First-principles data

Ba2PbTe3 in P-3m1
functional: DFT-PBEsol
mean electron mass: 0.24 m_e

Sr2BiNbO6 in C2/m
functional: WC
mean electron mass: 0.45 m_e

C4H4I2ZnN2 in Imma
functional: r2SCAN+D3(BJ)
mean electron mass: 1.58 m_e

ilmenite-type ZnTiO3 in R-3
functional: mBJ
remark: doubtful
mean electron mass: 3.36 m_e

barium zincate in P3121, biaxial ε∥ = -0.8%, (10-10) plane
functional: DFT-r2SCAN
mean electron mass: 0.39 m_e

Ca3YNP2 in Immm, in the unit cell of Ca3LaNP2
functional: TASK
mean electron mass: 0.37 m_e

Ca6SO2F6 in P-31m
functional: rVV10
mean electron mass: 0.50 m_e

Mg4Zn3O7 in R3m, biaxial ε∥ = -1.5%, (11-20) plane
functional: DFT-PBEsol
mean electron mass: 0.33 m_e

MgHg2Be2Te5 in R3m, at 3 GPa
functional: DFT-PBEsol
mean electron mass: 0.09 m_e

wurtzite ZnTe in P63mc, -1% uniaxial strain along [11-20]
functional: DFT-PBEsol
mean electron mass: 0.09 m_e
lab value: unstrained ZnTe (F-43m): electron mass 0.13 m_e

TlPbBr3 in R-3c
functional: DFT-PBEsol
mean electron mass: 0.69 m_e

C14H8Te2 in P21/c
functional: rVV10
mean electron mass: 1.75 m_e

C9H7N5 in P-1, pressurized to 3 GPa
functional: r2SCAN+D3(BJ)
remark: doubtful: the cell isn't fully relaxed
mean electron mass: 2.48 m_e

cubic strontium stannate, biaxial ε∥ = +3%, (111) plane
functional: DFT-PBEsol
mean electron mass: 0.17 m_e

Ga2SiSe in Aem2
functional: MS2
remark: doubtful
mean electron mass: 0.11 m_e

ordered Hf0.75Zr0.25O2 in I-42m
functional: DFT-r2SCAN
mean electron mass: 0.91 m_e

C10H7P3 in P-1
functional: rVV10
remark: doubtful
mean electron mass: 0.97 m_e

Cs2PdS2 in Immm
functional: DFT-PBEsol
remark: doubtful
mean electron mass: 1.09 m_e

C3H7NO2 in P-1
functional: mTASK
remark: doubtful
mean electron mass: 4.84 m_e

ytterbium oxychloride in R-3m, [11-20] axis strained uniaxially by -1%
functional: r2SCAN+D3(BJ)
mean electron mass: 1.23 m_e

Ba2ULi2S5 in C2/m
functional: DFT-r2SCAN
remark: doubtful
mean electron mass: 3.24 m_e

carbon diselenide in P42/mnm, pressurized to 1.5 GPa
functional: MS2
mean electron mass: 0.75 m_e

C8H6CrS4 in P-1
functional: DFT (LDA)
remark: doubtful
mean electron mass: 1.75 m_e

C2As2F12N2Te4 in P21/c, pressurized to 1 GPa
functional: DFT (LDA)
mean electron mass: 1.68 m_e

C3I3N3 in R-3c
functional: DFT (LDA)
mean electron mass: 1.18 m_e

HPC-bismuth oxide
functional: TM
mean electron mass: 0.41 m_e

In2AsPO6 in R3m
functional: DFT-r2SCAN
mean electron mass: 0.52 m_e

GeZrF6 in Cmme
functional: DFT-r2SCAN
remark: doubtful
mean electron mass: 7.40 m_e

MgAl2O4 spinel in Fd-3m, -1.5% biaxial strain in the (110) plane, other dimensions held
functional: SCAN
mean electron mass: 0.40 m_e

TeAsBr in P3m1
functional: DFT (LDA)
mean electron mass: 0.20 m_e

LaTaN2O in Fmmm
functional: DFT-PBEsol
mean electron mass: 0.34 m_e

SnHg3S4 in P-43m, biaxial ε∥ = +2%, (001) plane
functional: r2SCAN+SOC
mean electron mass: 0.31 m_e